First-principles data

When 3R-WS2 (-1.5% (0001) biaxial strain) is calculated with GFN1-xTB (tight binding), the mean atomic volume is 16.5 Å^3/atom. In experiments on unstrained WS2 (R3m), the volume is 17.74 Å³/atom (diffraction).
When orthorhombic SnGeSc2Sb2S8 (C222) (+1.5% (001) biaxial strain) is calculated with PET-OMat-S (machine-learned potential), the mean atomic volume is 23.6 Å^3/atom.
When Cs6NiCdO2 (P-6m2) (-0.5% biaxial strain in the (10-10) plane) is calculated with MACE-MPA-0 (machine-learned potential), the mean atomic volume is 48.9 Å^3/atom.
When tetragonal CdO (P4/nmm) is calculated with DFT (LDA), the mean atomic volume is 12.0 Å^3/atom. Experimentally, CdO (Fm-3m) has a volume of 12.94 Å³/atom (diffraction).
When MgGeN2 (R3m) (-0.75% biaxial strain in the (0001) plane) is calculated with PET-OMat-S (machine-learned potential), the mean atomic volume is 12.2 Å^3/atom.
We ran PET-OMat-S+D3(BJ) (machine-learned potential) on monoclinic SnGe3O8 (C2/m) (-0.5% [001] uniaxial strain) and found that its mean atomic volume is 10.2 Å^3/atom.
We ran MACE-MPA-0 (machine-learned potential) on Pd2IrNiGe2 (P-6m2) and found that its mean atomic volume is 14.3 Å^3/atom.
When zeta′-SnAu5 (+1.6% (10-10) biaxial strain) is calculated with DFT-PBEsol, the mean atomic volume is 18.1 Å^3/atom. In the lab, unstrained SnAu5 (R32) shows a volume of 17.88 Å³/atom (diffraction).
When cubic TiBaO3 (-0.75% (001) biaxial strain) is calculated with PET-MAD-S 1.6 (machine-learned potential), the mean atomic volume is 12.6 Å^3/atom. Experimentally, unstrained TiBaO3 (Pm-3m) has a volume of 12.89 Å³/atom (diffraction).
When hexagonal Sn3Cu7Fe3 (P63) is calculated with DFT-PBE, the mean atomic volume is 14.4 Å^3/atom.
We ran DFT-PBE on rhombohedral Hg2STe (R-3m) and found that its mean atomic volume is 24.3 Å^3/atom.
We ran MACE-MPA-0 (machine-learned potential) on monoclinic Ga2InScO6 (Cm) (+1% (001) biaxial strain) and found that its mean atomic volume is 12.7 Å^3/atom.
When tetragonal HfGeO4 (I-4m2) is calculated with DFT-PBE, the mean atomic volume is 12.9 Å^3/atom. Measurements on HfGeO4 (I41/a) find a volume of 10.34 Å³/atom (diffraction).
When macedonite (TiPbO3) is calculated with PBE+U (remark: doubtful: it relaxed to a cell whose proportions differ from the given one's by over 8%), the mean atomic volume is 14.2 Å^3/atom. In the lab, it shows a volume of 12.63 Å³/atom (diffraction).
When orthorhombic NbMnC2 (Amm2) is calculated with PET-OMat-S (machine-learned potential), the mean atomic volume is 9.6 Å^3/atom.
We ran DFT-PBEsol on TaNbRu2 (P4/mmm) (-1.6% biaxial strain in the (001) plane) and found that its mean atomic volume is 15.4 Å^3/atom.